Calculated properties

Crystal & Space group & System & Theory & Volume per atom [Å³ per atom] & measured \\
\hline
Li4Au3Sb & #139 & - & BEEF-vdW & 17 & - \\
MnGaGe & P4/nmm & +1% biaxial strain in the (001) plane & SevenNet-l3i5 (machine-learned potential) & 15 & - \\
LiCuAg3Zn4 & #44 & +1.5% isotropic strain within the (010) plane & GAM & 17 & - \\
yttrium(III) phosphate & #141 & - & hybrid DFT (HSE06) & 10 & volume 11.94 Å³/atom (diffraction) \\
Hg4Mg2SeTe5 & Cm & - & DFT-PBEsol & 33 & - \\
Cs2H2Te & C2/c & - & hybrid DFT (HSE06) & 36 & - \\
PtAg2CuAl4 & P3m1 & - & DFT-PBEsol & 16 & - \\
ordered Zr0.5Ti0.5Ta6W & #202 & [110] axis strained uniaxially by +3% & CHGNet 0.3.0 (machine-learned potential) & 19 & - \\
Sn4ZnSe5 & #79 & - & PET-OMat-S (machine-learned potential) & 27 & - \\
Li2HgSiS2Se2 & Fmm2 & - & PET-MAD-S 1.6 (machine-learned potential) & 22 & - \\
Mn3Pb3Se5Te & #156 & - & DFT (r2SCAN) & 25 & - \\
PbCd2HgSe4 & #42 & - & PET-OMat-S (machine-learned potential) & 33 & - \\